First-principles data

compound & space group & theory & largest atomic magnetic moment [μB] & magnetization [T] & lowest energy among non-FM spin configurations, referenced to FM [meV per magnetic atom] & observed \\
\hline
FeCl3 & Immm & r²SCAN+U+rVV10 & 4.02 & 0.00 & -114 & FeCl3 (R-3): ordered moment 4.3 μB (for Fe, 4.2 K, neutron diffraction) \\